Simulation summary

* TiSi2-type Al2Ru, at 300 K: r²SCAN a-axis lattice thermal conductivity 18 W/m·K, κ_L,b 16 W/m·K, lattice part of the thermal conductivity along c 18 W/m·K [experimental value: thermal conductivity 13 W/(m K) (polycrystal, 89% dense, 295 K, total conductivity of a poor electrical conductor)]
* strontium tetraborate (SrB4O7) [Pmn2_1, orthorhombic]: r²SCAN (remark: signs depend on the cell's orientation) EO coefficient r13 -0.83 pm/V, EO coefficient r51 -0.58 pm/V, EO coefficient r23 -0.51 pm/V, EO coefficient r42 -0.35 pm/V, EO coefficient r33 0.20 pm/V
* beryllium bromide (BeBr2) [Ibam, orthorhombic]: r2SCAN+rVV10 per-axis rms displacement of Be atoms from equilibrium at 0 K 0.074 Å, per-axis rms displacement of Br atoms from equilibrium at 0 K 0.054 Å
* CBTS (BaCu2SnS4) [P3_121, trigonal], at 300 K: r²SCAN median MFP of heat-carrying phonons 68 nm, median group velocity of heat-carrying phonons 2.2 km s⁻¹, median relaxation time τ of the heat carriers 21 ps
* Sn2Cd2As3P [C2, monoclinic], free holes: r2SCAN with spin–orbit coupling (remark: The undoped crystal's own electrons and holes change the coefficient by 10 μV/K or more up to 10¹⁸ per cm³ at 300 K, up to 10¹⁹ at 600 K and up to 10¹⁹ at 900 K, and the second set's often at heavier doping and lower temperature too. Those values, of which some even have their sign reversed, hang on the gap, and on giving electrons and holes the same relaxation time. r2SCAN usually makes a gap too narrow. HSE06 gives these bands a gap of 0.50 eV) Seebeck coefficient at 300 K and a carrier concentration of 1e+18 cm⁻³ 374 μV K⁻¹, Seebeck coefficient at 300 K and a carrier concentration of 1e+19 cm⁻³ 223 μV K⁻¹, Seebeck coefficient at 300 K and a carrier concentration of 1e+20 cm⁻³ 108 μV K⁻¹, Seebeck coefficient at 300 K and a carrier concentration of 1e+21 cm⁻³ 43 μV K⁻¹
* CdCa2As2 [Cmc2_1, orthorhombic]: r²SCAN Fröhlich effective mass for holes 0.43 m0, electron effective mass in the Fröhlich model 0.16 m0
* MgCrBO4 [Pnma]: r2SCAN+U upper limit of the phonon spectrum 1143 cm⁻¹, highest zone-centre LO frequency 1135 cm⁻¹, average phonon frequency ⟨ω⟩ 518 cm⁻¹, first-moment Debye temperature 994 K, max. phononic bandgap width 29 cm⁻¹, ZPE 96.4 meV atom⁻¹
* VBa2OF6 [Cc, monoclinic]: r2SCAN+U E_f -3.73 eV atom⁻¹
* Ga12PtY4 [Im-3m, cubic]: PBEsol with spin–orbit coupling unscreened plasma energy ħω_pl 3.2 eV, rms Fermi velocity 0.57 ×10⁶ m/s, density of states at the Fermi level for both spins 0.23 per eV per atom, λ 0.28, λ_tr 0.28, energy below which phonons contribute 50% of the transport coupling constant λ_tr 15 meV
* Al8Fe4Hf [I4/mmm, tetragonal]: GGA-PBEsol electron-phonon coupling strength in the minority spin channel 0.38, λ_tr (minority spin) 0.32
* NdKTe2 [R-3m, rhombohedral]: r2SCAN with spin–orbit coupling intrinsic thermopower at 600 K with a scattering rate proportional to the density of states 629 μV K⁻¹, intrinsic thermopower at 900 K with a scattering rate proportional to the density of states 339 μV K⁻¹
* Mo2Zn3O9 [P2_1/m, monoclinic], free holes: HSE06 with spin–orbit coupling max. power factor/τ (T = 300 K) 6.9 ×10¹⁰ W/(m K² s), max. power factor/τ (T = 600 K) 12 ×10¹⁰ W/(m K² s), max. power factor/τ (T = 900 K) 14 ×10¹⁰ W/(m K² s)
* RhTe6Br3 [R-3c, rhombohedral]: r2SCAN+rVV10 upper limit of the phonon spectrum 207 cm⁻¹, highest zone-centre LO frequency 207 cm⁻¹, average phonon frequency ⟨ω⟩ 113 cm⁻¹, first-moment Debye temperature 216 K, max. phononic bandgap width 17 cm⁻¹, ZPE 21.0 meV atom⁻¹
* CdCs3Br5 [I4/mcm, tetragonal]: r2SCAN and r2SCAN+rVV10 static k value 6.6
* Cs2Hg3I8·H2O [Cm]: r2SCAN+rVV10 and r2SCAN (remark: signs depend on the cell's orientation) piezoelectric constant d11 -4.0 pC/N, piezoelectric constant d12 0.9 pC/N, piezoelectric constant d13 2.9 pC/N, piezoelectric constant d15 -0.7 pC/N, piezoelectric constant d24 -12.0 pC/N, piezoelectric constant d26 16.3 pC/N
* Zr6Ba2BCl17 [I4/m, tetragonal], at 300 K: r2SCAN+rVV10 lattice thermal conductivity κ_L of an individual 100 nm crystallite along the a axis 0.51 W/m·K, lattice thermal conductivity along the b axis within a single 100 nm grain 0.51 W/m·K, lattice contribution to the thermal conductivity along c within one grain of size 100 nm 0.69 W/m·K
* Cu2HgSiTe3S [Cm], holes: HSE06 with spin–orbit coupling Seebeck coefficient at 600 K and a carrier concentration of 1e+18 cm⁻³ 493 μV K⁻¹, Seebeck coefficient at 600 K and a carrier concentration of 1e+19 cm⁻³ 303 μV K⁻¹, Seebeck coefficient at 600 K and a carrier concentration of 1e+20 cm⁻³ 156 μV K⁻¹, Seebeck coefficient at 600 K and a carrier concentration of 1e+21 cm⁻³ 82 μV K⁻¹
* CeLi3Sb2 [P-3m1, trigonal], at 300 K: r²SCAN median MFP of heat-carrying phonons 51 nm, median group velocity of heat-carrying phonons 2.3 km s⁻¹, median relaxation time τ of the heat carriers 23 ps
* Suzuki phase MgLi6Br8: r²SCAN distance to the convex hull 4 meV atom⁻¹, atomisation energy per atom 3.19 eV atom⁻¹, crystal density 3.54 g/cm^3
* HgP2 [Pna2_1, orthorhombic]: r2SCAN with spin–orbit coupling intrinsic thermopower at 900 K with a scattering rate proportional to the density of states 96 μV K⁻¹
* VO2 [Pbca]: r2SCAN+U u_rms(V) along a at 298 K 0.058 Å, RMS atomic displacement (V, b axis, 298 K) 0.058 Å, root-mean-square displacement of vanadium along the c axis at 298 K 0.058 Å, u_rms(O) along a at 298 K 0.072 Å, RMS atomic displacement (O, b axis, 298 K) 0.073 Å, root-mean-square displacement of oxygen along the c axis at 298 K 0.073 Å
* VCrSr2O6 [Fm-3m, cubic]: r2SCAN+U average phonon frequency of the Sr atoms 134 cm⁻¹, average phonon frequency of the Cr atoms 314 cm⁻¹, average phonon frequency of the V atoms 323 cm⁻¹, average phonon frequency of the O atoms 414 cm⁻¹
* Sn2FeCaO6 [P4_2/nmc, tetragonal]: r2SCAN+U mean on-site interatomic force constant (IFC) for Ca 118 N/m, mean on-site interatomic force constant (IFC) for Fe 159 N/m, mean on-site interatomic force constant (IFC) for Sn 417 N/m, mean on-site interatomic force constant (IFC) for O 200 N/m
* SrSiP2 [I-42d, tetragonal], free holes: r2SCAN with spin–orbit coupling Seebeck coefficient at 300 K and a carrier concentration of 1e+18 cm⁻³ 397 μV K⁻¹, Seebeck coefficient at 300 K and a carrier concentration of 1e+19 cm⁻³ 207 μV K⁻¹, Seebeck coefficient at 300 K and a carrier concentration of 1e+20 cm⁻³ 68 μV K⁻¹